We ran DFT (PBEsol) on RaIn<sub>2</sub>H<sub>6</sub> (space group #160) and found that its mean atomic volume is 19.4 Å3/atom. When RuLiZn<sub>2</sub> (space group #225) is calculated with r2SCAN+SOC, the mean atomic volume is 13.2 Å3/atom. When TiWCoCu (space group #47) is calculated with MACE-MPA-0 (machine-learned potential), the mean atomic volume is 13.5 Å3/atom. When KSrRhF<sub>6</sub> (space group #149) is calculated with r2SCAN+SOC, the mean atomic volume is 16.6 Å3/atom. We ran DFT (PBEsol) on NbAu<sub>2</sub> (space group #71) and found that its mean atomic volume is 16.8 Å3/atom. As measured, NbAu2 (P6/mmm) has a volume of 16.69 Å³/atom (diffraction). We ran M06-SX on BaMgIn<sub>3</sub> (space group #119) and found that its mean atomic volume is 29.2 Å3/atom. When Sr3SiCl2 (space group Immm) is calculated with DFT (PBEsol) (remark: doubtful: it relaxed to a cell whose proportions differ from the given one's by over 8%), the mean atomic volume is 29.8 Å3/atom. When LuCuOTe (space group #129) is calculated with LDA+U, the mean atomic volume is 17.0 Å3/atom. When Sc<sub>2</sub>TiO<sub>5</sub> (space group #36) is calculated with HSE12, the mean atomic volume is 12.4 Å3/atom. We ran HISS on Rh<sub>2</sub>PdAl (space group #123) and found that its mean atomic volume is 13.7 Å3/atom. When K<sub>2</sub>ZrTaO<sub>6</sub> (space group #225) is calculated with SCAN+rVV10, the mean atomic volume is 13.5 Å3/atom. When Fr<sub>2</sub>Li<sub>3</sub>Cl<sub>5</sub> (space group #12) is calculated with r2SCAN meta-GGA, the mean atomic volume is 27.8 Å3/atom. We ran HSE06 hybrid DFT on orthorhombic Ba1 O7 Te2 Zn1 (space group Ama2, orthorhombic) (-3% (001) biaxial strain) and found that its mean atomic volume is 13.6 Å3/atom. In the lab, unstrained Ba1 O7 Te2 Zn1 (Ama2) shows a volume of 14.12 Å³/atom (296 K, diffraction). When Cs<sub>2</sub>KRbSeS (space group #24) is calculated with DFT (PBEsol), the mean atomic volume is 41.6 Å3/atom. We ran DFT-LDA on Cd5S2Se3 (space group R-3m) and found that its mean atomic volume is 20.9 Å3/atom. We ran r2SCAN meta-GGA on CaGeTe<sub>2</sub> (space group #166) (external pressure of 2 GPa) and found that its mean atomic volume is 28.7 Å3/atom. When Rb<sub>2</sub>K<sub>2</sub>Ag<sub>2</sub>AsP (space group #6) is calculated with DFT-LDA, the mean atomic volume is 28.0 Å3/atom. When MgZnSi<sub>2</sub>P<sub>4</sub> (space group #82) is calculated with N12, the mean atomic volume is 19.2 Å3/atom. When TiAl3-type TaNi<sub>3</sub> (-3.6% equibiaxial strain in (001)) is calculated with BEEF-vdW, the mean atomic volume is 12.0 Å3/atom. In experiments on unstrained TaNi3 (I4/mmm), the volume is 12.26 Å³/atom (diffraction). We ran r2SCAN0 on magnesium boron nitride (space group #123) (+3% equibiaxial strain in (001)) and found that its mean atomic volume is 11.0 Å3/atom. Experiment gives unstrained Mg3BN3 (P63/mmc) a volume of 12.46 Å³/atom (diffraction). We ran r2SCAN+SOC on NaK2Rb2F5 (space group C2/m) and found that its mean atomic volume is 18.8 Å3/atom. We ran HSEsol on Co<sub>3</sub>AgC (space group #221) (remark: doubtful) and found that its mean atomic volume is 11.3 Å3/atom. We ran PET-MAD-S 1.6 (machine-learned potential) on Ba<sub>2</sub>SH<sub>2</sub> (space group #139) and found that its mean atomic volume is 22.8 Å3/atom. When C5Si3 (space group Cm) is calculated with revPBE0, the mean atomic volume is 9.2 Å3/atom. We ran HISS on CsNa2InCl6 (space group R3) and found that its mean atomic volume is 29.1 Å3/atom. When molybdenum monoarsenide (space group #187) (-1% [0001] uniaxial strain) is calculated with SevenNet-0 (machine-learned potential), the mean atomic volume is 16.4 Å3/atom. When Ta<sub>4</sub>Al<sub>3</sub> (space group #191) is calculated with DFT-LDA, the mean atomic volume is 16.0 Å3/atom. We ran r2SCAN meta-GGA on CGe (space group #24) and found that its mean atomic volume is 12.2 Å3/atom. We ran DFT (PBEsol) on Mg<sub>2</sub>AgInSe<sub>4</sub> (space group #8) and found that its mean atomic volume is 26.6 Å3/atom. When tetragonal InGaAl2N4 (space group I-4, tetragonal) (+3% (001) biaxial strain) is calculated with DFT (PBEsol), the mean atomic volume is 12.0 Å3/atom. We ran HSE06 hybrid DFT on CdZn4Se5 (space group I-4m2) and found that its mean atomic volume is 24.2 Å3/atom. When CdAg2ZrS4 (space group I-4) is calculated with HSE06 hybrid DFT, the mean atomic volume is 25.0 Å3/atom.